First-principles data

compound	symmetry	case	functional	result	experiment
C2HCl5	P21/c	-	HSE06+D3	lattice constant a 6.673 Å; lattice constant b 11.71 Å; lattice constant c 9.656 Å; density 1.886 g/cm³; mean distance to the nearest neighbour 1.564 Å; β of the conventional cell 109.2 °	b = 11.582 Å (single crystal, 230 K, single-crystal X-ray diffraction, on the paper's own axes)
La2Ni4CoSi3	P-4m2	-	DFT (r2SCAN)	lattice constant a 4.080 Å; lattice constant c 9.629 Å; density 6.793 g/cm³; mean distance to the nearest neighbour 2.512 Å; shortest distance from Co to its first shell of neighbours 2.370 Å; longest distance from Co to its first shell of neighbours 2.370 Å	-
Cs2SiH6	Fm-3m	-	hybrid DFT (HSE06)	lattice constant a 8.537 Å; density 3.202 g/cm³; mean distance to the nearest neighbour 1.930 Å; shortest distance from Si to its first shell of neighbours 1.607 Å; longest distance from Si to its first shell of neighbours 1.607 Å	-
Ba5ZnCd5	Amm2	(001) plane strained biaxially by +1%	DFT (r2SCAN)	lattice constant a 11.67 Å; lattice constant b 6.346 Å; lattice constant c 10.66 Å; density 5.529 g/cm³; mean distance to the nearest neighbour 3.277 Å; shortest distance from Zn to its first shell of neighbours 2.836 Å	-
TiPd5Si	P4/mmm	-	DFT (r2SCAN)	lattice constant a 3.927 Å; lattice constant c 6.778 Å; density 9.659 g/cm³; mean distance to the nearest neighbour 2.532 Å	-
C10H10O4S2	P-1	2 GPa	HSE06+D3	lattice constant a 5.207 Å; lattice constant b 6.639 Å; lattice constant c 7.237 Å; density 1.830 g/cm³; mean distance to the nearest neighbour 1.171 Å; shortest distance from H to its first shell of neighbours 1.017 Å	C10H10O4S2 (P-1): a = 5.563, b = 6.931, c = 7.617 Å (single crystal, 296 K, single-crystal X-ray diffraction, on the paper's own axes)
Nb2SbO7F	Cmmm	+3% biaxial strain in the (001) plane	hybrid DFT (HSE06)	lattice constant a 6.615 Å; lattice constant b 11.02 Å; lattice constant c 3.783 Å; density 5.282 g/cm³; mean distance to the nearest neighbour 1.981 Å; shortest distance from F to its first shell of neighbours 2.184 Å	-
Ir2Co7Ni	P3m1	5 GPa	DFT (PBEsol)	lattice constant a 2.550 Å; lattice constant c 19.86 Å; density 12.70 g/cm³; mean distance to the nearest neighbour 2.431 Å; shortest distance from Ir to its first shell of neighbours 2.550 Å; longest distance from Ir to its first shell of neighbours 2.573 Å	-
CF3I	Cmce	at 0.5 GPa	r2SCAN+D3(BJ)	lattice constant a 6.937 Å; lattice constant b 5.699 Å; lattice constant c 19.48 Å; density 3.379 g/cm³; mean distance to the nearest neighbour 1.496 Å; shortest distance from C to its first shell of neighbours 1.328 Å	CF3I (Cmce): a = 7.535, b = 5.849, c = 19.323 Å (130 K, high-resolution neutron powder diffraction, on the paper's own axes)
BeCu2GeS4	I-4	-0.5% biaxial strain in the (001) plane	hybrid DFT (HSE06)	lattice constant a 5.220 Å; lattice constant c 10.11 Å; density 4.061 g/cm³; mean distance to the nearest neighbour 2.175 Å; shortest distance from Be to its first shell of neighbours 2.109 Å; longest distance from Be to its first shell of neighbours 2.109 Å	-
HfCo4Ge6	I-42m	-0.5% uniaxial deformation along [110]	DFT (r2SCAN)	lattice constant a 6.133 Å; lattice constant c 8.529 Å; density 8.799 g/cm³; mean distance to the nearest neighbour 2.336 Å; shortest distance from Hf to its first shell of neighbours 2.774 Å; longest distance from Hf to its first shell of neighbours 3.453 Å	-
Al2Si2P3Br3	-	freestanding sheet	hybrid DFT (HSE06)	lattice constant a 6.544 Å; mean distance to the nearest neighbour 2.234 Å; height between the outermost atoms 3.958 Å	-
CuCoVO4	Cmcm	-	PBE+U	lattice constant a 5.812 Å; lattice constant b 8.728 Å; lattice constant c 6.290 Å	-
niobium(IV) telluride	P63/mmc	(0001) plane strained biaxially by +2%	r2SCAN+D3(BJ)	lattice constant a 3.767 Å; lattice constant c 26.48 Å; density 7.107 g/cm³; mean distance to the nearest neighbour 2.808 Å; shortest distance from Te to its first shell of neighbours 2.805 Å; longest distance from Te to its first shell of neighbours 2.811 Å	unstrained NbTe2 (C2/m): density 7.6 g/cm³
NaBaLaBr6	P3	(0001) plane strained biaxially by +1%	hybrid DFT (HSE06)	lattice constant a 8.264 Å; lattice constant c 4.744 Å; density 4.609 g/cm³; mean distance to the nearest neighbour 3.143 Å; shortest distance from La to its first shell of neighbours 3.145 Å; longest distance from La to its first shell of neighbours 3.176 Å	-
K2LaNb5O15	P4/mbm	(001) plane strained biaxially by -3.6%	DFT (r2SCAN)	lattice constant a 12.17 Å; lattice constant c 3.975 Å; density 5.199 g/cm³; mean distance to the nearest neighbour 2.027 Å; shortest distance from O to its first shell of neighbours 1.873 Å; longest distance from O to its first shell of neighbours 1.997 Å	-